Formula  Space group  Case  Method  Remark  Result  expt.
Cd3 Pb1 Se2 Te2  Pm, no. 6  -  GGA-PBE  -  formation energy -0.46 eV/atom  -
ordered Hf0.5Zr0.5O2  P-4m2, no. 115  on the lattice of HfTiO4  r²SCAN  -  hole mass (harmonic mean over directions) 0.973 m_e  -
C1 N1 Nb1 Ta1  P-6, no. 174  -  r²SCAN  -  formation energy -0.84 eV/atom  -
ordered SnSe0.5S1.5  -  nanosheet, +0.75% biaxial strain in its plane  GGA-PBE  -  lowest optical phonon at the zone centre (negative if imaginary) 65.02 cm⁻¹  -
Ga1 In1 O3  R-3c, no. 167  -  SevenNet-0 (machine-learned potential)  -  volume 11.3 Å³/atom  Ga1 In1 O3 (P63/mmc): volume = 11.42 Å³/atom (diffraction)
Ni1 Ru1  P4/mmm, no. 123  on the lattice of NiFe  GGA-PBE  -  density of states within about 0.2 eV of the Fermi level 1.183 states/eV per atom; mean Fermi velocity 4.177 10⁵ m/s; largest spin moment on one atom 0.000 μB  -
CdHgSTe  Pmm2  -  r²SCAN  -  lattice constant a 4.430 Å; lattice constant b 4.435 Å; lattice constant c 6.184 Å; density 6.460 g/cm³; mean distance to the nearest neighbour 2.649 Å; shortest distance from Cd to its first shell of neighbours 2.584 Å  -
Al6 Cu1 Ir1  P-6m2, no. 187  -  revTPSS  doubtful: it includes the strain energy of another functional's geometry  formation energy -0.27 eV/atom  -
O3 Sn1 Zr1  R3m, no. 160  -  PET-MAD-S 1.6+D3(BJ) (machine-learned potential)  -  volume 14.5 Å³/atom  -
SnGeSiO6  Cc  -  r²SCAN  -  lattice constant a 9.826 Å; lattice constant b 9.030 Å; lattice constant c 5.450 Å; density 4.592 g/cm³; mean distance to the nearest neighbour 1.717 Å; β of the conventional cell 109.4 °  -
Fe1 Mn1 Ni6  P4/mmm, no. 123  -3.6% biaxial strain in the (001) plane  GGA-PBEsol  -  lattice constant a 3.373 Å; lattice constant c 7.276 Å; density 9.287 g/cm³; mean distance to the nearest neighbour 2.385 Å; shortest distance from Mn to its first shell of neighbours 2.385 Å; longest distance from Mn to its first shell of neighbours 2.498 Å  -
O1 Pt1 Se1  P3m1, no. 156  -  LAK  -  theoretical smallest direct gap 1.237 eV  -
N2 V1 W1  Imm2, no. 44  -2% uniaxial strain along [100]  r²SCAN  -  longest distance from N to its first shell of neighbours 2.136 Å; mean transverse strain 0.402 %  -
Bi1 Ga1 Se2 Te1  P3m1, no. 156  at 1.5 GPa  r2SCAN+D3(BJ)  -  lattice constant a 3.986 Å; lattice constant c 28.35 Å; density 7.206 g/cm³; mean distance to the nearest neighbour 2.785 Å; shortest distance from Ga to its first shell of neighbours 2.571 Å; longest distance from Ga to its first shell of neighbours 2.868 Å  -
WC-type MoP  -  -  GGA-PBE  -  volume 14.5 Å³/atom  volume = 14.35 Å³/atom (diffraction)
C2 V1 Zr1  P4/mmm, no. 123  -  MACE-MPA-0 (machine-learned potential)  without LO-TO splitting  highest zone-center phonon frequency 655 cm-1  -
Cs6 O7 Ti1 V1  Pc, no. 7  -  PBE+U  -  formation energy -2.29 eV/atom  -
pyrite-type OsSe2  -  -  LDA  -  theoretical band gap 0.00 eV  -
Ni4GeSi3  R3  -1% biaxial strain in the (0001) plane  MACE-MPA-0 (machine-learned potential)  -  energy relative to the unstrained cell 1.740 meV/atom; mean in-plane stress, positive in tension -2.421 GPa  -
Co1 Si1 Ti1  Pnma, no. 62  on the lattice of ScCoSi  GGA-PBEsol  -  theoretical band gap 0.00 eV  -
ZrNbSi2  Pmc21  -  GGA-PBEsol  -  density 6.179 g/cm³; mean distance to the nearest neighbour 2.535 Å; lattice constant a 3.738 Å; lattice constant b 5.148 Å; lattice constant c 6.711 Å; mean distance from the Nb site to its 7 nearest neighbours 2.700 Å  -
ordered GaP0.5As0.5  Cm, no. 8  -1.6% uniaxial strain along [001]  GW (G0W0@PBEsol)  -  theoretical smallest direct gap 1.555 eV  GaP0.5As0.5 (alloy, F-43m): smallest direct gap = 2.04 eV (polycrystal, 1e+17 carriers per cm³, 300 K, electroreflectance)
ordered Ge0.5Si0.5O2  Cmmm, no. 65  -3% biaxial strain in the (001) plane  GGA-PBEsol  -  lattice constant a 5.880 Å; lattice constant b 5.945 Å; lattice constant c 2.839 Å; density 5.511 g/cm³; mean distance to the nearest neighbour 1.780 Å; shortest distance from Ge to its first shell of neighbours 1.855 Å  -
YBiO4  I41/amd  -  GGA-PBE  doubtful  hole mass (harmonic mean over directions) 2.040 m_e  -